Computed values

[PET-MAD-S 1.6 (machine-learned potential)] Au2 Cd1 S4 Si1 [Pmn2₁]: G_VRH = 12.54 GPa, VRH-averaged elastic modulus E = 32.66 GPa, Poisson's ratio (Voigt–Reuss–Hill average) = 0.302, polycrystalline longitudinal sound velocity = 2.686 km/s, polycrystalline transverse sound velocity = 1.431 km/s, Debye temperature from elastic constants = 168.7 K
[r2SCAN] Ba1 Ni1 Sn3 [I4mm], -2% equibiaxial strain in (001): theoretical Eg = 0.00 eV
[HSE06] 4H-germanium, -2.4% strain along [112̄0], no Poisson relaxation: minimum optical phonon frequency ω_min at the Γ point (imaginary modes negative) = 51.65 cm⁻¹
[HSE06] Ba1 Br6 Ni1 Zn1 [P312]: G_VRH = 11.00 GPa, VRH-averaged elastic modulus E = 29.40 GPa, elastic stiffness c11 = 51.91 GPa, elastic stiffness c12 = 25.53 GPa, elastic stiffness c13 = 21.10 GPa, elastic stiffness c33 = 36.41 GPa
[r2SCAN+SOC] Cl6 Cs1 Pb1 Tl1 [P312]: average electron effective mass = 1.91 mₑ
[SevenNet-l3i5 (machine-learned potential)] Ag1 Li1 Si2 Sr1 [I4̄m2]: elastic stiffness c44 = 33.34 GPa, Poisson's ratio (Voigt–Reuss–Hill average) = 0.290, polycrystalline longitudinal sound velocity = 4.506 km/s, polycrystalline transverse sound velocity = 2.450 km/s, Debye temperature from elastic constants = 297.5 K
[rev-vdW-DF2] Cd4 S5 Sn1 [I4/mmm] (remark: doubtful: it includes the strain energy of another functional's geometry): ΔHf = -0.64 eV per atom
[MACE-MPA-0 (machine-learned potential)] Fe6 Ga1 Ge1 [P4/mmm]: elastic stiffness c44 = 106.7 GPa, Poisson's ratio (Voigt–Reuss–Hill average) = 0.343, polycrystalline longitudinal sound velocity = 5.362 km/s, polycrystalline transverse sound velocity = 2.621 km/s, Debye temperature from elastic constants = 380.4 K
[r2SCAN] Ti3Ta2NbMn3Ru3 [Cmm2]: average DOS within approximately ±0.4 eV of the Fermi level = 0.267 states/eV per atom, highest zone-center phonon frequency of the computed cell = 341.7 cm⁻¹, enthalpy of mixing ΔH_mix from the P4mm end members TiNbMnRu and TiTaMnRu = 0.494 meV/atom
[MS-PBEl] Cu1 O1 Se1 Y1 [P4/nmm]: ΔHf = -1.97 eV per atom
[PBEsol] Al3 V1 Zr2 [R3̄m], -1.2% [0001] uniaxial strain (remark: without LO-TO splitting): highest-frequency Γ mode without LO–TO splitting = 466 cm⁻¹
[MACE-MPA-0 (machine-learned potential)] BaCaNi2Ru2Ge4 [C222]: atomic volume = 19.2 Å³ per atom
[PBEsol] Ba1 Ca1 Pd1 [P2₁/m]: ΔHf = -0.45 eV per atom
[OFR2] Al8 Co1 Zr2 [P4/mmm]: atomic volume = 16.2 Å³ per atom
[MACE-MPA-0 (machine-learned potential)] Au1 Cs1 Cu1 Te2 [Cmme]: G_VRH = 7.08 GPa, VRH-averaged elastic modulus E = 18.20 GPa, Poisson's ratio (Voigt–Reuss–Hill average) = 0.285, polycrystalline longitudinal sound velocity = 1.963 km/s, polycrystalline transverse sound velocity = 1.076 km/s, Debye temperature from elastic constants = 108.9 K
[PBEsol] Cu1 Ga2 Hf1 Pd1 [I4̄m2], at the lattice parameters of HfPdCuSi₂: average DOS within approximately ±0.2 eV of the Fermi level = 0.628 states/eV per atom
[HSE06] Au1 K4 P2 Rb1 [R3̄m]: theoretical smallest direct gap = 1.948 eV
[HSE06] Ge2 Sn1 V1 [Pmc2₁]: minimum optical phonon frequency ω_min at the Γ point (imaginary modes negative) = -105.8 cm⁻¹
[HSE06] Ag1 In1 Rh2 [P4/mmm], at the lattice parameters of Rh₂ZnIn: average DOS within approximately ±0.2 eV of the Fermi level = 0.486 states/eV per atom, mean Fermi velocity ⟨vF⟩ = 6.386 10⁵ m/s
[rVV10] LuFClI [R3m], on the lattice of LaFClI: theoretical smallest direct gap = 2.978 eV
[PBEsol] Hg4SeS3 [P-43m]: mean phonon thermal conductivity κph at a temperature of 300 K = 1.070 W/(m·K), κl,avg (300 K, no isotope scattering) = 1.073 W/(m·K)
[HSE06] Ca3N2 [P-3m1], +2.4% biaxial strain in the (10-10) plane: minimum optical phonon frequency ω_min at the Γ point (imaginary modes negative) = 115.3 cm⁻¹
[PBEsol] Cu2CdSnS2Te2 [Fmm2], at 0.5 GPa: minimum optical phonon frequency ω_min at the Γ point (imaginary modes negative) = 42.87 cm⁻¹
[AFQMC] As4 Be1 Cd1 Si2 [I4̄]: cohesive energy Ec = 3.441 eV per atom
[r2SCAN] La2 Pt2 Zn1 [Immm] (remark: without LO-TO splitting): highest-frequency Γ mode without LO–TO splitting = 169 cm⁻¹
[r2SCAN] W [P6/mmm]: average DOS within approximately ±0.2 eV of the Fermi level = 1.249 states/eV per atom, mean Fermi velocity ⟨vF⟩ = 3.678 10⁵ m/s
[r2SCAN] YInO₃ (yttrium indate) [Pnma]: a = 5.808 Å, cell parameter along the b axis = 8.119 Å, cell length c = 5.484 Å, mass density = 6.466 g/cc, average nearest-neighbor distance = 2.166 Å
[HSE06] Ca1 In1 La2 S1 [P4/mmm]: average DOS within approximately ±0.2 eV of the Fermi level = 0.441 states/eV per atom, G_VRH = 29.89 GPa, VRH-averaged elastic modulus E = 74.78 GPa, elastic stiffness c11 = 136.4 GPa, elastic stiffness c12 = 10.21 GPa, elastic stiffness c13 = 14.26 GPa
[LDA] ordered Mg₀.₅Hg₀.₅SiSb₂ [I4̄]: average electron effective mass = 0.04 mₑ
[DD-RSH-CAM] Br1 Cl1 F2 Pd1 Rb2 [Amm2]: theoretical Eg = 5.79 eV
[GAM] Pt3Cd [Pm-3m], +1.6% biaxial strain in the (001) plane: minimum optical phonon frequency ω_min at the Γ point (imaginary modes negative) = 112.2 cm⁻¹
[rev-vdW-DF2] 2H-tungsten(IV) sulfide [P6₃/mmc], -3% [11̄00] uniaxial strain: atomic volume = 17.7 Å³ per atom [experimental value: unstrained WS2 (P63/mmc): volume = 17.68 Å³/atom (diffraction)]